{"compound": "monoclinic GeSi3O8", "space_group": "C2", "system": "+0.5% biaxial strain in the (001) plane", "method": "rigid-ion Morse (force field)", "volume [Å3/atom]": 15}
{"compound": "tungsten molybdenum selenide (WMoSe4)", "system": "2D slab", "method": "hybrid DFT (HSE06)", "calculated minimum vertical band gap [eV]": 2.089}
{"compound": "monoclinic Re4Se5S3", "space_group": "Cm", "method": "r2SCAN+D3(BJ)", "average distance from the Re site to its 6 nearest neighbors [angstrom]": 2.475}
{"compound": "Ge4SSeTe2", "system": "2D slab", "method": "GLLB-SC", "hole conductivity effective mass (directional harmonic mean) [m_0]": 0.162}
{"compound": "hcp rhodium", "space_group": "P63/mmc", "system": "-0.5% uniaxial strain along [0001]", "measured": "unstrained Rh (Fm-3m): volume = 13.75 Å³/atom (diffraction)", "method": "MEAM (force field)", "volume [Å3/atom]": 14}
{"compound": "CoVSe4", "space_group": "Cmmm", "method": "DFT (LDA)", "cell parameter a [angstrom]": 7.835, "unit-cell edge length b [angstrom]": 8.004, "length of lattice vector c [angstrom]": 3.463, "calculated density [g/cm3]": 6.511, "mean NN distance [angstrom]": 2.332, "distance from selenium to the closest atom in its first coordination shell [angstrom]": 2.306}
{"compound": "tetragonal hafnium niobium carbide (HfNbC2)", "space_group": "P4/mmm", "method": "DFT-PBE", "remark": "doubtful: it includes the strain energy of another functional's geometry", "formation energy per atom [eV atom⁻¹]": -0.8}
{"compound": "Ta2Pt2S5Se3", "space_group": "Pm", "method": "DFT-PBEsol", "D(E) averaged from about 0.4 eV below to about 0.4 eV above E_F [states/eV per atom]": 0.238}
{"compound": "trigonal strontium bismuth oxide (SrBi2O6)", "space_group": "P-31m", "system": "-3% uniaxial strain along [0001]", "measured": "unstrained SrBi2O6 (P-31m): volume = 15.77 Å³/atom (diffraction)", "method": "BLYP", "volume [Å3/atom]": 17}
{"compound": "WS2", "space_group": "P42/mnm", "measured": "WS2 (P63/mmc): formation enthalpy = -62 kcal/mol (298 K)", "method": "DFT (r2SCAN)", "remark": "doubtful: it includes the strain energy of another functional's geometry", "formation energy per atom [eV atom⁻¹]": -0.5}
{"compound": "rhombohedral KTiPBr", "space_group": "R3m", "method": "DFT-PBEsol", "cell parameter a [angstrom]": 3.779, "length of lattice vector c [angstrom]": 22.75, "calculated density [g/cm3]": 3.502, "mean NN distance [angstrom]": 2.708}
{"compound": "Cd3MgZn2O6", "space_group": "P31m", "system": "+1% uniaxial strain along [11-20], other dimensions held", "method": "DFT (r2SCAN)", "remark": "without LO-TO splitting", "highest Γ-point phonon frequency [cm⁻¹]": 549}
{"compound": "GaAlPSb", "space_group": "Pmm2", "method": "DFT-PBEsol", "cell parameter a [angstrom]": 4.090, "unit-cell edge length b [angstrom]": 4.096, "length of lattice vector c [angstrom]": 5.810, "calculated density [g/cm3]": 4.255, "mean NN distance [angstrom]": 2.463}
{"compound": "monoclinic Ge6TeSe5", "space_group": "Cm", "method": "mBJ", "calculated bandgap energy [eV]": 0.4}
{"compound": "cubic rubidium tantalum chloride (Rb2TaCl6)", "space_group": "Fm-3m", "method": "DFT-PBEsol", "volume [Å3/atom]": 27}
{"compound": "K2NiO2", "space_group": "I4/mmm", "system": "-3.6% biaxial strain in the (001) plane", "method": "PW91", "largest atomic spin magnetic moment [μ_B]": 1.267, "energy difference ΔE with respect to the unstrained lattice [meV atom⁻¹]": 10.19, "mean biaxial stress (tension positive) [GPa]": -2.416}